crystal	space group	case	method	remark	result	lab value
Na	Im3̄m	I4̄3d symmetry prior to optimization	PET-OMAD-S (machine-learned potential)	-	average volume per atom 36.2 Å³/atom	volume 37.71 Å³/atom (5 K, diffraction)
L12 AuCu₃	Pm3̄m	-	GGA-PBEsol	-	second-order elastic constant C44 79.98 GPa; Poisson's ratio (Voigt–Reuss–Hill average) 0.352; polycrystalline longitudinal sound velocity 4.412 km/s; transverse wave speed cT in a polycrystalline solid 2.111 km/s; elastic Debye temperature θD 301.9 K	C44 66.3 GPa (fcc, single crystal, ordered), Debye temperature 284 K
GaBP2	P3m1	+1% biaxial strain in the (0001) plane	PBEsol+D3	-	calculated bandgap energy 0.23 eV	-
zinc-blende InP	F-43m	-2.25% uniaxial strain along [001]	Vashishta (force field)	-	average volume per atom 25.1 Å³/atom	unstrained InP (F-43m): volume 25.41 Å³/atom (diffraction)
B2 RuAl	Pm3̄m	-	GGA-PBEsol	-	B0 221 GPa	bulk modulus 208 GPa
rock-salt LaS	Fm3̄m	-	PBE+D3(BJ)	-	formation energy -2.33 eV/atom	formation enthalpy -109 kcal/mol, or -2.36 eV/atom (298 K)
BN	F4̄3m	ε_[110] = +1.5%, uniaxial	GFN1-xTB (tight binding)	-	average volume per atom 6.0 Å³/atom	unstrained BN (F-43m): volume 5.91 Å³/atom (diffraction)
NiAs-type SnCu	P63/mmc	+2.4% biaxial strain in the (0001) plane, other dimensions held	GGA-PBEsol	-	density of states within about 0.2 eV of the Fermi energy 0.328 states/eV per atom; mean Fermi speed 11.17 10⁵ m/s; unscreened plasma energy averaged over polarisation directions 8.088 eV; Drude plasma frequency for light polarized in the basal plane 8.411 eV; Drude ħω_p (c-axis component) 7.399 eV; (ρλ)_avg over directions 9.090 10⁻¹⁶ Ω m²	-
Pb	Fm-3m	at 2 GPa	r2SCAN+rVV10	-	average volume per atom 29.3 Å³/atom	Pb (Fm-3m) at ambient pressure: volume 30.33 Å³/atom (diffraction)
ZrWC	P3m1	-	r²SCAN	-	B0 232 GPa	-
AlH₃	R3̄c	-1% (101̄0) biaxial strain	GGA-PBE	-	average volume per atom 8.7 Å³/atom	unstrained AlH3 (Pnnm): volume 9.52 Å³/atom (293 K, diffraction)
LiBaAs	P6̄m2	-	LDA	-	harmonic mean of the directional hole effective masses 0.135 m_0	-
bcc Ta	-	-	MACE-MPA-0 (machine-learned potential)	-	average volume per atom 18.3 Å³/atom	volume 18.01 Å³/atom (diffraction)
ordered Sc₀.₅Al₀.₅N	P3m1	-	GGA-PBEsol	-	B0 162 GPa	-
zinc-blende GaSb	F-43m	-	GGA-PBE	doubtful: the gap is so narrow that the bands may be crossed or inverted	calculated minimum direct band gap 0.071 eV	band gap 0.72 eV (cubic, 300 K)
β-LiAl	Fd-3m	+1% uniaxial strain along [110]	PET-OMat-S (machine-learned potential)	-	average volume per atom 16.0 Å³/atom	-